Simulation summary

At the r2SCAN+rVV10 level, Mg5TeSe4 in I-4m2 shows a root-mean-square displacement of Mg along one axis at 0 K of 0.061 Å, a root-mean-square displacement of Te along one axis at 0 K of 0.043 Å and a root-mean-square displacement of Se along one axis at 0 K of 0.047 Å.
At the r²SCAN level, MgLu2S4 thiospinel shows a volume of 23.4 Å³ per atom. Experimentally, it has a volume of 23.44 Å³/atom (diffraction).
According to r2SCAN+rVV10, ZrMnTe3 in P21/m (at a temperature of 300 K) has a κ_lat of 1.8 W m⁻¹ K⁻¹, a lattice thermal conductivity without isotope scattering of 1.8 W m⁻¹ K⁻¹, a lattice thermal conductivity at a grain size of 100 nm of 1.3 W m⁻¹ K⁻¹, a lattice thermal diffusivity (D_lat) of 1.2 mm²/s, a C_V per unit volume of 1.50 MJ/(m³ K) and a heat-capacity-weighted anharmonic phonon linewidth as a percentage of frequency of 2.3.
At the r²SCAN level, tetragonal HfF4 (at a temperature of 300 K) shows a frequency below which phonons contribute 50% of κ_L of 67 1/cm and a frequency below which phonons contribute 90% of κ_L of 126 1/cm.
At the HSE level, ScCu2YO2Se2 in P4mm shows a high-frequency relative permittivity of 6.99, an index of refraction (n) of 2.64, an optical birefringence of 0.170, a below-bandgap Fresnel reflectance of 0.204 and an optical polarizability of 19.8 Å³ per formula unit.
According to HSE, SnCuSm in P63mc has a S (undoped, 300 K) of -13 uV/K, a S (undoped, 600 K) of -22 uV/K and a S (undoped, 900 K) of -27 uV/K.
According to r2SCAN+rVV10 and r2SCAN, InScS3 in P21/m has a strongest IR peak position of 246 1/cm, an IR intensity of the most intense mode of 763 km/mol, a total intensity of the IR-active modes of 2708 km/mol and a highest infrared-active longitudinal optical mode frequency of 416 1/cm.
According to r²SCAN, Zr2SrBa2O7 in I4/mmm has a volume of 15.8 Å³ per atom.
According to HSE06 + SOC, HfSe3 in P21/m has an intrinsic carrier conc. (T = 600 K) of 4.8e+16 cm^-3 and an intrinsic carrier conc. (T = 900 K) of 1.2e+18 cm^-3.
At the r2SCAN and HSE06 level, Mn2Ba2OSe2F2 in I4/mmm shows a strongest IR peak position of 358 1/cm, an IR intensity of the most intense mode of 1467 km/mol, a total intensity of the IR-active modes of 3882 km/mol and a highest infrared-active longitudinal optical mode frequency of 431 1/cm.
According to r²SCAN, Li4UO5 in I4/m has a mean on-site interatomic force constant (IFC) for Li of 51 N/m, a mean on-site interatomic force constant (IFC) for U of 713 N/m and a mean on-site interatomic force constant (IFC) for O of 163 N/m.
At the r2SCAN + SOC level, positive charge carriers (holes) in C18H24CdN10O6 in P-1 (remark: The holes are so heavy that they may hop rather than move in bands, which the calculation assumes) shows an absolute Seebeck coefficient S(T = 600 K) at doping level N = 1e+18 cm⁻³ of 722 uV/K, an absolute Seebeck coefficient S(T = 600 K) at doping level N = 1e+19 cm⁻³ of 524 uV/K, an absolute Seebeck coefficient S(T = 600 K) at doping level N = 1e+20 cm⁻³ of 325 uV/K and an absolute Seebeck coefficient S(T = 600 K) at doping level N = 1e+21 cm⁻³ of 127 uV/K.
At the r2SCAN+U level, Al2NiGeO6 in R3 (at a temperature of 600 K) shows a third-order force as a percentage of the second-order force for classical thermal displacements of 16, a four-phonon share of heat-carrying phonon scattering in per cent of 5 and a percent of lattice heat conduction due to interband phonon tunneling of 8.
At the r2SCAN and r2SCAN+rVV10 level, Bi3AsS6 in Cmc21 shows a static relative permittivity of 41.1.
At the HSE06 + SOC level, HgAg2SiTe4 in I-42m shows an intrinsic electrical conductivity divided by the relaxation time at 300 K of 6.9e-05 ×10¹⁸ per Ω m s, an intrinsic electrical conductivity divided by the relaxation time at 600 K of 0.023 ×10¹⁸ per Ω m s and an intrinsic electrical conductivity divided by the relaxation time at 900 K of 0.22 ×10¹⁸ per Ω m s.
At the r2SCAN and r2SCAN+rVV10 level, YO4N in Pcca shows a static relative permittivity of 9.2.